Calculated properties

According to rVV10, fcc Ar in Fm-3m, no. 225 (-0.8% biaxial strain in the (111) plane) has a cell volume per atom of 34 A^3/atom.
According to PBEsol, trigonal LaRh2O6 in P-31m, no. 162 (+2.4% biaxial strain in the (10-10) plane) has a cell volume per atom of 13 A^3/atom.
At the LDA level, Ni3Ga in Fm-3m shows a cell volume per atom of 11 A^3/atom.
According to r2SCAN, monoclinic Mg2BeHg9S6Te6 in Cm, no. 8 has a cell volume per atom of 29 A^3/atom.
According to r2SCAN+D3(BJ)-ATM, rhombohedral Cu2AlInO4 in R-3m, no. 166 has a cell volume per atom of 12 A^3/atom.
At the PBEsol level, orthorhombic ZrTi5N8 in Cmmm, no. 65 shows a cell volume per atom of 11 A^3/atom.
According to vdW-DF, tetragonal CuBiS2 in I-42d, no. 122 has a cell volume per atom of 27 A^3/atom. In experiments on CuBiS2 (Pnma), the volume is 21.85 Å³/atom (diffraction).
At the PET-OMat-S (machine-learned potential) level, Zr6FeCd5 in Immm shows a cell volume per atom of 21 A^3/atom.
According to r2SCAN+D3(BJ), cubic Xe in Im-3m, no. 229 (at 0.5 GPa) has a cell volume per atom of 56 A^3/atom.
At the MACE-MPA-0 (machine-learned potential) level, rhombohedral VSnO2 in R-3m, no. 166 shows a cell volume per atom of 14 A^3/atom.
According to r2SCAN, Cu12Zn3Sn in P4/mmm (at 8 GPa) has a cell volume per atom of 12 A^3/atom.
At the r2SCAN level, monoclinic Cr2Nb2C3 in C2/m, no. 12 shows a cell volume per atom of 11 A^3/atom.
At the r2SCAN level, hexagonal WO3 in P6/mmm, no. 191 shows a cell volume per atom of 11 A^3/atom. In the lab, WO3 (P21/c) shows a volume of 13.24 Å³/atom (diffraction).
At the PBEsol level, CaAuGa3 in I4mm shows a cell volume per atom of 20 A^3/atom.
At the LAK level, Al3BP3Sb in Amm2 shows a cell volume per atom of 20 A^3/atom.
At the SevenNet-0 (machine-learned potential) level, orthorhombic Mo4Co2CuNi in Pmm2, no. 25 shows a cell volume per atom of 13 A^3/atom.
At the Stillinger-Weber (force field) level, cubic CdHg3S4 in P-43m, no. 215 shows a cell volume per atom of 25 A^3/atom.
At the MACE-MPA-0 (machine-learned potential) level, monoclinic Cu2SnO4 in C2/m, no. 12 shows a cell volume per atom of 12 A^3/atom.
At the SevenNet-0 (machine-learned potential) level, orthorhombic Sr3Zn2Sn2 in Immm, no. 71 (-3% biaxial strain in the (001) plane) shows a cell volume per atom of 31 A^3/atom.
At the HSE06 level, tetragonal BaLa5S8 in I-4, no. 82 shows a cell volume per atom of 24 A^3/atom.
According to r2SCAN+D3(BJ), AuCl3 in P21/c (at 4 GPa) has a cell volume per atom of 22 A^3/atom. Experiment gives AuCl3 (P21/c) at ambient pressure a volume of 26.81 Å³/atom (diffraction).
At the PET-OMAD-S (machine-learned potential) level, trigonal Ti4Al2CN in P-31m, no. 162 (at 10 GPa) shows a cell volume per atom of 12 A^3/atom.
According to MS2, tetragonal BaHfN2 in P4/nmm, no. 129 has a cell volume per atom of 18 A^3/atom.
According to PBEsol, rhombohedral Ga3In4As4Sb3 in R3m, no. 160 (at 2 GPa) has a cell volume per atom of 27 A^3/atom.